Computed values

We ran MACE-MPA-0 (machine-learned potential) on Ca3AlN3 in No. 123 and found that its bulk modulus is 74 GPa.
We ran DFT (PBEsol) on SnGe in P63mc and found that its bulk modulus is 53 GPa.
We ran SevenNet-l3i5 (machine-learned potential) on Ba2ScTaO6 in P4/mmm and found that its bulk modulus is 141 GPa.
When Nowotny–Juza lithium zinc phosphide is calculated with revPBE, the bulk modulus is 61 GPa.
When SnGeSSe in P3m1 is calculated with SevenNet-l3i5 (machine-learned potential), the bulk modulus is 31 GPa.
When ordered AgLiTa1.5Nb0.5O6 in No. 146 is calculated with SevenNet-0 (machine-learned potential), the bulk modulus is 104 GPa.
When SrCaAsBr in No. 25 (on the lattice of SrCaAsI) is calculated with rev-vdW-DF2, the bulk modulus is 15 GPa.
We ran SevenNet-l3i5 (machine-learned potential) on Li2Sn2O5 in No. 37 and found that its bulk modulus is 46 GPa.
We ran PET-OMat-S (machine-learned potential) on Pd2Ag3Cu2Ga in No. 47 and found that its bulk modulus is 119 GPa.
When Mg6AgSb in No. 38 is calculated with PET-OMat-S (machine-learned potential), the bulk modulus is 36 GPa.
When Sr2TiNbO6 in No. 123 is calculated with DFT (PBEsol), the bulk modulus is 186 GPa.
We ran PET-OMat-S (machine-learned potential) on RuPtAg2Al8 in No. 5 and found that its bulk modulus is 106 GPa.
When Sc5Nb in No. 25 is calculated with PET-OMAD-S (machine-learned potential), the bulk modulus is 64 GPa.
When ordered InP0.6As0.4 in No. 160 is calculated with GFN1-xTB (tight binding), the bulk modulus is 61 GPa.
When BaBSiH in No. 156 is calculated with PET-OMat-S (machine-learned potential), the bulk modulus is 58 GPa.
In experiments on Ti (α (hcp), P63/mmc), the bulk modulus is 108.4 GPa (293 K). When fcc titanium is calculated with DFT (r2SCAN), the bulk modulus is 112 GPa.
When Ca3Ag3P2Bi in No. 174 is calculated with DFT (PBEsol), the bulk modulus is 71 GPa.
When M-yttrium tantalate is calculated with DFT (PBE), the bulk modulus is 146 GPa.
We ran SevenNet-0 (machine-learned potential) on Zr3Mg in No. 223 and found that its bulk modulus is 76 GPa.
Experimentally, InSe (Fm-3m) has a bulk modulus of 51.2 GPa (rock-salt, high-pressure phase, extrapolated to zero pressure, powder XRD). When rock-salt InSe in Fm-3m is calculated with DFT (PBE), the bulk modulus is 50 GPa.
When tantalum pentafluoride in No. 87 is calculated with PBE+D3(BJ), the bulk modulus is 21 GPa.
As measured, Mn (I-43m) has a bulk modulus of 131 GPa (powder, X-ray diffraction in a diamond anvil cell to 42 GPa). When manganese in No. 229 is calculated with DFT (PBE) (remark: not the ground state; doubtful), the bulk modulus is 244 GPa.
We ran PET-OMat-S (machine-learned potential) on Li3CaMnAs3 in No. 148 and found that its bulk modulus is 42 GPa.
As measured, unstrained GaP (F-43m) has a bulk modulus of 88 GPa (293 K). When gallium phosphide in No. 186 (on the lattice of GaAs) is calculated with DFT (PBEsol), the bulk modulus is 47 GPa.